Computed values

1. In2PdY (space group Cmcm): r2SCAN formation enthalpy -0.76 eV atom⁻¹
2. tetragonal calcium tungsten oxide: r2SCAN highest zone-centre vibrational wavenumber excluding the longitudinal-optical (LO) shift 925 cm-1, wavenumber of the most intense Raman band in the 120–400 cm⁻¹ region 333 cm-1, differential Raman cross-section per unit volume of the most intense peak between 120 and 400 cm⁻¹ 133.5 10⁻⁹ per cm and steradian, combined scattering efficiency of all Raman peaks from 120 to 400 cm⁻¹ (longitudinal optical phonons omitted) 298.5 10⁻⁹ per cm and steradian, fraction of the full spectrum's integrated Raman intensity due to the strongest line from 120 to 400 cm⁻¹ 15 % [experimental value: highest zone-centre phonon = 910 cm⁻¹ (spontaneous Raman)]
3. GaNaS2 (space group Pna21): r2SCAN ρ_calc 2.82 g cm⁻³, energy relative to competing phases 10 meV per atom, cohesive energy E_c 3.58 eV atom⁻¹
4. Be2CaP2 (space group P-3m1): HSE06 net magnetization 0.00 μ_B/atom